ZrTi₃CrN₅ in #107, (110) surface, 6.4 Å film | PBEsol | work function Φ: 2.96 eV
Zn₂HgMgS₄ in #156 | PBEsol | lowest zone-centre optic mode frequency (negative when imaginary): 26.06 cm-1
Al₈Cr₄Th in #139, cobalt replacing chromium (Co_Cr), 25% Co | PBEsol | average DOS within approximately ±0.4 eV of the Fermi level: 0.708 states/eV per atom | spin polarisation of the electronic states near the Fermi level: -7.21 % | net spin magnetisation per cell: 4.341 Bohr magnetons | maximum atom-resolved spin moment: 2.087 Bohr magnetons
rhombohedral CsGeCl3 in R3m, (11-20) surface, 7.7 Å film | HSE06@PBE | E_vac − E_VBM: 6.41 eV
Nb₂AsP in #44 | PET-MAD-S 1.6 (machine-learned potential) | incompressibility: 163 GPa
Al₂TeSe in #160, neutral lithium at an interstitial site (Liᵢ), 28-atom cell | PBE+D3(BJ) | largest displacement magnitude among host-lattice atoms: 0.111 Å
AlB2-type zirconium diboride, neutral vacant boron site (Va_B), 24-atom cell, B-rich | SCAN (remark: doubtful: it includes the strain energy of another functional's geometry) | energy of formation: 3.92 eV
GaInNSb in #160 | PBEsol | ΔEf: 0.10 eV per atom
CdMgSTe in #156, (11-20) surface, 6.5 Å film | PBEsol+D3(BJ) | E_vac − E_VBM: 5.86 eV
Be₄Te₃Se in #215 | PBE+D3(BJ) | electron effective mass m*: 0.37 m_0
Ni₃CoGeSi₃ in #6 | r²SCAN (remark: doubtful: it includes the strain energy of another functional's geometry) | ΔEf: -0.41 eV per atom
MoSnSi in P3212, (0001) surface, 11.7 Å film | LDA (remark: doubtful: it includes the strain energy of another functional's geometry) | E_surf: 1.50 J m⁻²
chalcopyrite zinc tin antimonide, indium replacing tin (In_Sn), 1 in 8 | optB88-vdW (remark: doubtful: it includes the strain energy of another functional's geometry) | substitutional energy: 0.04 eV
AlGa₂In₂As₅ in #160 | PET-OMAD-S (machine-learned potential) | G_Hill: 30.04 GPa | E_VRH: 77.04 GPa | C11: 104.5 GPa | C12: 38.66 GPa | C13: 31.92 GPa | C33: 117.1 GPa
Sn₃S₄Se₂ in #12, 2D sheet, 1 layer | vdW-DF-C09 | electron affinity: 5.42 eV
Li15Si4 in I-43d, neutral Li vacancy (12-fold site), 38-atom cell, Li-rich | PBE (remark: doubtful: it includes the strain energy of another functional's geometry) | energy of formation: 1.53 eV
Rh in Fm-3m | PBEsol | cell length a: 3.791 Å | density ρ: 12.55 g/cm3 | average nearest-neighbor distance ⟨dNN⟩: 2.680 Å | shortest interatomic distance: 2.680 Å; vs experiment: a = 3.803 Å (296 K, X-ray diffraction), density 12.42 g/cm³ (initial density of shock-test samples)
TiSiO₄ (titanium orthosilicate) in #5, bismuth replacing titanium (Bi_Ti), 1 in 6 | HSE06 | calculated largest spacing between adjacent energy levels near the Fermi level: 3.216 eV | calculated HOMO-LUMO energy gap ΔEHL: 1.762 eV | net spin magnetisation per cell: 1 Bohr magnetons | maximum atom-resolved spin moment: 0.279 Bohr magnetons
HfO2 in P42/nmc, (100) surface, 5.3 Å film | PBE | calculated smallest direct gap: 2.636 eV; vs experiment: bulk HfO2 (phase not stated): smallest direct gap 5.9 eV
cubic Ag2O in Pn-3m, (111) surface, 10.9 Å film | r²SCAN | E_vac − E_VBM: 5.09 eV
AlGaInAs₃ in #25, germanium replacing aluminum (Ge_Al), 1 in 4 | SevenNet-0 (machine-learned potential) | substitutional energy: 1.10 eV
CuLuSrS₃ in #63 | PBEsol | cell length a: 3.843 Å | cell parameter along the b axis: 12.81 Å | unit-cell edge length c: 9.877 Å; vs experiment: a = 3.911, b = 12.95, c = 10.021 Å (powder XRD, on the paper's own axes)
Pt₃SrBa₂Sb₃ in #155, (10-10) surface, 9.1 Å film | r²SCAN | work function Φ: 3.41 eV
GaInZn₂Sc₂O₈ in #8 | PBEsol | cell length a: 17.59 Å | cell parameter along the b axis: 3.346 Å | unit-cell edge length c: 5.770 Å